Simulation summary

Calculations on γ-stannous fluoride (space group P4₁2₁2) (+2% biaxial strain in the (001) plane, other dimensions held) with GGA-PBEsol yield an elastic strain energy of 0.578 meV per atom and a mean biaxial stress (tension positive) of 0.820 GPa.

With PET-OMAD-S (machine-learned potential), we obtain for YSc3Ga3N7 (space group R3m) a lowest Γ-point phonon frequency excluding acoustic modes (imaginary reported as negative) of -98.04 cm^-1.

Calculations on lithium niobium bismuth oxide (Li₂NbBiO₆) (space group R3) (+1.5% biaxial strain in the (0001) plane) with optB88-vdW yield a me* of 0.65 m_0.

Calculations on niobium chromium nitride (NbCrN₂) (space group P4/mmm) (on the lattice of NbVN2) with GGA-PBEsol yield a net magnetic moment μ of 0.58 μB per atom.

Calculations on tetragonal potassium hexachlorostannate with r²SCAN yield an atomic volume of 27.9 Å^3/atom. When K2SnCl6 (P4/mnc) is measured, the volume is 27.61 Å³/atom (diffraction).

With GGA-PBE, we obtain for the Ta-Nb compound Ta₅Nb (space group P2/m) (+1% biaxial strain in the (001) plane) a calculated band gap Eg of 0.00 eV.

Calculations on tantalum chromium carbide (Ta₂CrC₂) (space group R3̄m) (no spin) with GGA-PBE (remark: doubtful: it includes the strain energy of another functional's geometry) yield an energy referenced to the state obtained from a ferromagnetic (FM) initial guess of 189.8 meV per Cr atom.

Calculations on PbSi2C3 (space group Imm2) with PET-MAD-S 1.6+D3(BJ) (machine-learned potential) yield an atomic volume of 12.5 Å^3/atom.

With GGA-PBEsol, we obtain for Pb2HfNbO6 (space group P4/mmm) an a-axis lattice constant of 4.071 angstrom, a unit cell dimension c of 8.158 angstrom, a mass per unit volume of 9.601 g/cm^3, a ⟨dNN⟩ of 2.194 angstrom and a shortest Pb–X distance (X any atom) of 2.869 angstrom.

With GGA-PBE, we obtain for rock-salt rubidium hydride a reciprocal of the direction-averaged inverse hole effective mass of 0.871 m_0.

With r²SCAN+rVV10, we obtain for AlBN₂ (space group Pmma) (remark: doubtful: it includes the strain energy of another functional's geometry) an enthalpy of formation of -1.00 eV/atom.

With DFT-LDA, we obtain for vanadium tungsten silicide (VWSi₄) (space group C2/m) an enthalpy of formation of -0.49 eV/atom.

Calculations on NaFeAsO₄ (space group Pnma) with DFT-LDA (remark: not the ground state) yield a net magnetic moment μ of 0.57 μB per atom.

With GGA-PBEsol, we obtain for indium bismuthide (space group Immm) a calculated band gap Eg of 0.00 eV.

With r²SCAN+rVV10, we obtain for a two-dimensional structure of zirconium diselenide a calculated lowest direct bandgap of 1.398 eV.

With GGA-PBE, we obtain for wurtzite InN (space group P63mc) an atomic volume of 16.1 Å^3/atom. Experimentally, it has a volume of 15.39 Å³/atom (diffraction).